First-principles data

- gallium nitride, +3% isotropic strain within the (11-20) plane: GFN1-xTB (tight binding) volume 13.5 Å³ per atom [experimental value: unstrained GaN (P63mc): volume 11.52 Å³/atom (diffraction)]
- ZrNbRuC (space group P63mc, hexagonal): GGA-PBEsol volume 14.3 Å³ per atom
- NiCoO2 (space group R-3m), +3.6% biaxial strain in the (0001) plane: HISS volume 9.9 Å³ per atom
- MgBeCd4Se2Te4 (space group C2, monoclinic), +2% uniaxial deformation along [010]: r²SCAN volume 30.4 Å³ per atom
- ordered Mg0.75Cd0.25O (space group Pmmm, orthorhombic): r2SCAN+D3(BJ) volume 10.3 Å³ per atom
- Sn2PbSi (space group P-6m2, hexagonal), -1% uniaxial deformation along [0001]: r2SCAN+SOC volume 32.2 Å³ per atom
- ordered PtSe1.2Te0.8 (space group P3m1, trigonal), at 0.5 gigapascals: rVV10 volume 23.2 Å³ per atom
- iron tetranitride (space group P-1, triclinic): PET-OMat-S (machine-learned potential) volume 7.4 Å³ per atom
- Pt2Ni2CuRu3 (space group Fmmm, orthorhombic), +2% isotropic strain within the (001) plane: GGA-PBEsol volume 13.1 Å³ per atom
- Zr2TiNi (space group P4/mmm, tetragonal): LDA volume 17.0 Å³ per atom
- AlNbO4 (space group I-4m2): MACE-MPA-0+D3(BJ) (machine-learned potential) volume 11.8 Å³ per atom
- BaZn2Ge2 (space group Fmmm, orthorhombic): GGA-PBEsol (remark: doubtful: it relaxed to a cell whose proportions differ from the given one's by over 8%) volume 20.9 Å³ per atom
- BaLaZn3In (space group P3m1, trigonal): MACE-MPA-0 (machine-learned potential) volume 27.6 Å³ per atom
- TaIr2Cu (space group I4/mmm, tetragonal), -0.8% isotropic strain within the (001) plane: HSE volume 14.3 Å³ per atom
- BeZn3O4 (space group I-42m, tetragonal), at 2.5 gigapascals: r2SCAN+D3(BJ)-ATM volume 10.1 Å³ per atom
- ordered CuCd0.5Zn0.5O2 (space group I-42m, tetragonal): PET-OMat-S (machine-learned potential) volume 11.5 Å³ per atom
- anti-CdCl2-type diyttrium carbide: HSE12s volume 23.1 Å³ per atom [experimental value: volume 22.71 Å³/atom (diffraction)]
- AlInSbBi (space group Pmm2, orthorhombic): PET-MAD-S 1.6 (machine-learned potential) volume 33.6 Å³ per atom
- HfRhCuAl (space group F-43m, cubic): HSE volume 15.2 Å³ per atom
- KNa2BiBr6 (space group R3, rhombohedral), -0.8% isotropic strain within the (0001) plane: GGA-PBEsol volume 33.1 Å³ per atom
- LiCu2VSeS3 (space group Cm, monoclinic): r²SCAN volume 21.9 Å³ per atom
- SrSnWO6 (space group P312): LDA volume 14.1 Å³ per atom
- Nb2Ni3 (space group Immm, orthorhombic): r²SCAN volume 13.3 Å³ per atom
- ordered SrSb2.5As0.5 (space group Cm, monoclinic): vdW-DF2 volume 36.5 Å³ per atom
- B2NAs (space group P-4m2, tetragonal), +0.8% uniaxial deformation along [001]: GFN1-xTB (tight binding) volume 9.6 Å³ per atom
- Ba2MgH6 (space group P-3m1, trigonal): OFR2 volume 13.5 Å³ per atom
- Sr2Pd3 (space group Immm, orthorhombic): GGA-PBEsol volume 22.6 Å³ per atom
- NbV3W2 (space group P3m1, trigonal): HSE volume 14.8 Å³ per atom
- calcite calcium carbonate (space group R-3c, rhombohedral), at 8 gigapascals: r²SCAN volume 11.3 Å³ per atom [experimental value: CaCO3 (R-3c) at ambient pressure: volume 12.24 Å³/atom (diffraction)]
- LiCNS (space group R3m): r²SCAN volume 20.4 Å³ per atom
- zinc metagermanate (space group R32, rhombohedral): r2SCAN+rVV10 volume 9.7 Å³ per atom
- ZrAuGa (space group F-43m, cubic): MS2 volume 20.1 Å³ per atom